Ba2HgB2O6 in R-3m, at 4 GPa by BLYP -> calculated energy gap 1.79 eV
InPt2YAs in P4/nmm, #129, constrained to the YPt2InSb lattice by PBEsol -> calculated energy gap 0.00 eV
SnTe, sheet by PBEsol (remark: doubtful: the k-points may have missed a band edge, or a crossing of bands) -> calculated energy gap 0.65 eV
Ni2MnO3 in P-3m1, #164, constrained to the CuNi2O3 lattice by LDA -> calculated energy gap 0.00 eV
AlB3P4 in P-43m, #215, +1% uniaxial deformation along [111] by B3PW91 -> calculated energy gap 2.21 eV
ordered Ge0.5Si0.5O2 in Pmn2_1, #31 by HSE06 -> calculated energy gap 4.50 eV
GeHfO4 in Cmmm by HSE06@PBE -> calculated energy gap 3.22 eV
TiScC2 in R-3m, #166, +1% uniaxial deformation along [0001] by PBE -> calculated energy gap 0.00 eV
GeBi2Te4, sheet by HSE06 -> calculated energy gap 1.38 eV
galena (PbS) in Fm-3m, #225 by HSE03 -> calculated energy gap 0.60 eV [lab value: band gap 0.4 eV (bulk)]
ReVS3Te in P3m1, #156, constrained to the MoReS3Te lattice by vdW-DF-cx -> calculated energy gap 0.00 eV
SnSi5 in P2_1/m, #11, (001) biaxial strain, ε = +1% by LDA -> calculated energy gap 0.16 eV
PbGeSi2O8 in C2, #5 by PBE -> calculated energy gap 2.04 eV
TaTiN2 in P-6, +1.5% biaxial strain in the (0001) plane, other dimensions held by PBE -> calculated energy gap 0.00 eV
Al5InSb6 in Cm, #8 by HSE06@PBE -> calculated energy gap 1.30 eV
AlYN2 in R3m, #160 by HSE06@PBE -> calculated energy gap 2.99 eV
ZnGeBr6, sheet, on the lattice of CdGeBr6 by HSE06@PBE -> calculated energy gap 2.57 eV
ordered LiTa0.5Nb0.5O3 in R-3, #148, +2% uniaxial deformation along [1-100] by PBE -> calculated energy gap 2.89 eV
ordered Hf0.5Ti0.5GeSi in C2, #5, +0.8% uniaxial deformation along [001] by SCAN -> calculated energy gap 0.00 eV
Al3P2As in P3m1, #156, constrained to the Ga3P2As lattice by revPBE -> calculated energy gap 1.47 eV
Ni3Hf2Si4 in Cmce, #64 by PBE -> calculated energy gap 0.00 eV
PbGeMoO6 in P312, #149 by GW (G₀W₀@PBE) -> calculated energy gap 2.08 eV
AlYO3 in R-3c, #167, +1% uniaxial deformation along [0001] by HSE06@PBE -> calculated energy gap 7.05 eV
W3GeSi5 in Fmm2, #42, -1% uniaxial deformation along [001] by PBE+SOC -> calculated energy gap 0.00 eV
Sn4S5Se3 in Pm by PBE+D3(BJ) -> calculated energy gap 0.80 eV [lab value: SnS1.25Se0.75 (alloy, P-3m1): optical gap 1.71 eV (300 K, piezoreflectance)]
Ti2BiLaO6 in R32, #155, at p = 7.5 GPa by PBE -> calculated energy gap 0.00 eV
CaVAsO6 in Cm by HSE06 -> calculated energy gap 3.87 eV
half-Heusler NiTiSi by PBE -> calculated energy gap 0.76 eV
ordered CdS0.6Se0.4 in R-3m, #166 by WC -> calculated energy gap 0.00 eV
BaSb2Te4, freestanding sheet, constrained to the PbSb2Te4 lattice by HSE06 -> calculated energy gap 1.36 eV
rocksalt PbTe by GW (G₀W₀@PBE) -> calculated energy gap 0.92 eV [lab value: band gap 0.19 eV (rock salt, 4 K, earlier experiment)]
GaLaBaO4 in I4mm, #107, uniaxial [001] strain of +3%, laterally clamped by r2SCAN -> calculated energy gap 3.33 eV